BEEF-vdW run on SrSc₂InGe [I4mm] finished: density of states within about 0.2 eV of the Fermi level = 1.141 states/eV per atom
r2SCAN run on NiCdF6 [R-3], -2% uniaxial strain along [0001] finished: volume = 12 Å³ per atom
PBEsol run on Li₅Ge [R32] finished: density = 1.893 g/cm³, mean distance to the nearest neighbour = 2.742 Å, lattice constant a = 4.889 Å, lattice constant c = 13.64 Å, mean distance from the Li site to its 12 nearest neighbours = 2.819 Å
PBEsol run on beta-UCdO₄, +1.6% uniaxial strain along [001] finished: lowest optical phonon at the zone centre (negative if imaginary) = 86.30 cm⁻¹, mean electronic relative permittivity = 5.462, long-wavelength refractive index (mean over directions) = 2.337
PBEsol run on Sr₃Cd₄Si₂ [C2/m] finished: density of states within about 0.2 eV of the Fermi level = 0.364 states/eV per atom
WC run on V₂Pt₃Zn [P4/mmm], -0.8% biaxial strain in the (110) plane finished: computed band gap = 0.0 eV
r2SCAN+D3(BJ) run on C₄H₉NO₂Se [P-1] finished: volume = 9 Å³ per atom
r2SCAN run on Mg6BiSbN [F-43m], +2% biaxial strain in the (001) plane finished: computed band gap = 0.0 eV
AM05 run on Sr₂CoAl [R3m] finished: density of states within about 0.2 eV of the Fermi level = 0.883 states/eV per atom, mean Fermi velocity = 2.925 10⁵ m/s
r2SCAN run on Li₂MgNi₃H₉ [P-3m1], +3% biaxial strain in the (0001) plane finished: strain normal to the (0001) plane = -2.259 %
PBEsol+D3(BJ) run on Mg₆Cd₂Zn₄Te₃S₉ [Pm] (remark: doubtful: it includes the strain energy of another functional's geometry) finished: energy of formation = -0.9 eV per atom
MS0 run on Mo₂IrAg₂Pt₃ [Pmm2], -1% uniaxial strain along [001] finished: density of states within about 0.2 eV of the Fermi level = 0.900 states/eV per atom
LDA run on La₂PdHgSb₂O₂ [P-4m2] finished: density of states within about 0.2 eV of the Fermi level = 0.327 states/eV per atom
HSE06 run on In₂Al₂As₃Sb [R3m], on the lattice of In2Al2P3Sb finished: computed smallest direct gap = 0.522 eV
HISS run on CrPtF₆ [P-1], no spin (remark: doubtful) finished: computed band gap = 2.4 eV
LAK run on ordered WS₀.₅Se₁.₅ [C2/m] (remark: doubtful: it includes the strain energy of another functional's geometry) finished: energy relative to the Imm2 order = -0.280 meV/atom
HSE06+D3(BJ) run on C₈H₆N₂S₆ [P2₁/c], at 1 GPa finished: computed smallest direct gap = 1.223 eV, hole mass (harmonic mean over directions) = 0.920 m_e
DD-RSH-CAM run on C₆H₁₆O₄P₂ [P-1] finished: computed smallest direct gap = 7.283 eV
v2-sregTM run on FeMn3Ni3 [R3m], +1.6% uniaxial strain along [0001] finished: computed band gap = 0.0 eV
r2SCAN run on Ge₂SiN₄ [I-42d], +1% uniaxial strain along [001] finished: onset of strong absorption (10 per μm) = 4.862 eV, reflectance at 589 nm = 15.11 %, refractive index at 589 nm = 2.272, extinction coefficient at 589 nm = 0.000, refractive index at 193 nm = 2.730, extinction coefficient at 193 nm = 0.808
SevenNet-l3i5 (machine-learned potential) run on NiPtAg4Cu10 [Pm], -3% uniaxial strain along [001] finished: energy relative to the unstrained cell = 6.091 meV/atom, uniaxial stress, positive in tension = -4.751 GPa
LDA run on PtN2O2 [R-3m] finished: mean electron mass = 2.96 electron masses
PBEsol run on Cs₂SrZn₂S₄ [C2/m] (remark: doubtful) finished: hole mass (harmonic mean over directions) = 0.814 m_e
HSE06 run on TaBAsO [P4/nmm] finished: computed band gap = 0.0 eV
PBEsol+SOC run on α-MnMoO4-type chromium vanadate, at 4.5 GPa finished: largest spin moment on one atom = 2.631 μB, largest orbital moment on one atom, in size = 0.037 μB [experiment: CrVO4 (CrVO4 type, Cmcm) at ambient pressure: ordered moment = 2.1 μB (for Cr, neutron diffraction)]
r2SCAN run on ZrIr₇ [Fm-3m], +2% uniaxial strain along [110] finished: density of states within about 0.2 eV of the Fermi level = 0.713 states/eV per atom, energy relative to the unstrained cell = 8.911 meV/atom, uniaxial stress, positive in tension = 9.333 GPa
HSE06 run on CaYLi₂Sn₂ [P-3m1] finished: lowest optical phonon at the zone centre (negative if imaginary) = 91.51 cm⁻¹
PBEsol run on TaNb₂CN₂ [P3m1] finished: density of states within about 0.2 eV of the Fermi level = 0.403 states/eV per atom
PBEsol run on Hf₃NbC₂Si₂ [P-3m1], P-3m1 order with 17% unlike pairs finished: density of states within about 0.4 eV of the Fermi level = 0.391 states/eV per atom, energy relative to the P3m1 order = 0.209 meV/atom
r2SCAN run on Y₂GaAl₄Si [Amm2], +1.5% biaxial strain in the (001) plane (remark: doubtful) finished: energy relative to the unstrained cell = 2.608 meV/atom
r2SCAN run on TaMn₄Mo₅ [P4/mmm] (remark: doubtful) finished: net moment = 0.6 μB per atom
PBEsol run on CuNbO3 [C2/m], +1.5% uniaxial strain along [100] finished: volume = 14 Å³ per atom [experiment: unstrained CuNbO3 (C2/m): volume = 13.54 Å³/atom (diffraction)]